Simulation summary

| Formula | Space group | System | Method | Remark | Result | experimental value |
|---|---|---|---|---|---|---|
| ordered Si0.5Ge0.5 | P63mc, No. 186 | neutral missing germanium atom (site 2 of 2), 32-atom cell | GFN1-xTB (tight binding) | - | calculated E_LUMO − E_HOMO 0.000 eV | - |
| GeSi2N4 | Pm, No. 6 | neutral missing nitrogen atom (site 8 of 8), 28-atom cell | LDA | - | calculated E_LUMO − E_HOMO 0.000 eV | - |
| wurtzite InN | P63mc, No. 186 | neutral nitrogen self-interstitial, 36-atom cell | GGA-PBEsol | doubtful: the moment doesn't fit the electron count, so bands are partly filled on this k-mesh | calculated E_LUMO − E_HOMO 0.000 eV | - |
| B2PAs | P-4m2, No. 115 | neutral interstitial hydrogen atom, 32-atom cell | SCAN | - | calculated E_LUMO − E_HOMO 0.213 eV | - |
| TiSiC2 | R3m | Nb substituting for Ti, 1 in 7 | PBE0 | - | calculated E_LUMO − E_HOMO 0.000 eV; total magnetization of the cell 1 μB; largest local magnetic moment (spin contribution) 0.121 μB | - |
| Si6Ge3CSn2 | P1, No. 1 | - | GGA-PBEsol | - | calculated E_LUMO − E_HOMO 0.000 eV | - |
| Bi2InSbTe6 | - | tin atom occupying a bismuth lattice site (site 1 of 2) in a sheet, 1 in 4 | GGA-PBEsol | - | calculated E_LUMO − E_HOMO 0.000 eV | - |
| ordered Ge0.75Si0.25 | P3m1, No. 156 | aluminum atom occupying a silicon lattice site (site 1 of 2), 1 in 8 | GGA-PBE | - | calculated E_LUMO − E_HOMO 0.000 eV | - |
| Cd4SnSiO8 | F-43m, No. 216 | indium atom occupying a cadmium lattice site, 25% In | SCAN | - | calculated E_LUMO − E_HOMO 0.000 eV | - |
| marcasite-type RuSb2 | Pnnm, No. 58 | silver atom occupying a ruthenium lattice site, 1 in 8 | GGA-PBE | doubtful: the moment doesn't fit the electron count, so bands are partly filled on this k-mesh | calculated E_LUMO − E_HOMO 0.000 eV | - |
| Sc2MnSe4 | I41/amd, No. 141 | chromium atom occupying a manganese lattice site, 1 in 4 | LDA | - | calculated E_LUMO − E_HOMO 0.000 eV | - |
| ordered Sc0.75Al0.25N | Cmmm, No. 65 | - | AM05 | - | calculated E_LUMO − E_HOMO 0.097 eV | - |
| Ga2Al3AsSb4 | Cm, No. 8 | neutral missing antimony atom (site 2 of 4), 30-atom cell | GGA-PBEsol | - | calculated E_LUMO − E_HOMO 0.000 eV | - |
| MgSnN2 | R3m, No. 160 | - | r²SCAN | - | calculated E_LUMO − E_HOMO 0.026 eV; calculated largest E_g near the Fermi energy 0.346 eV | MgSnN2 (alloy, Fm-3m): band gap 2.3 eV |
| GeSc2Te4 | I-4m2 | Ga substituting for Ge, 1 in 5 | GGA-PBEsol | - | calculated E_LUMO − E_HOMO 0.000 eV | - |
| beta-Ge3N4 | - | neutral missing germanium atom, 28-atom cell | PBEsol0 | - | calculated E_LUMO − E_HOMO 2.046 eV; total magnetization of the cell 4 μB; largest local magnetic moment (spin contribution) 0.643 μB | - |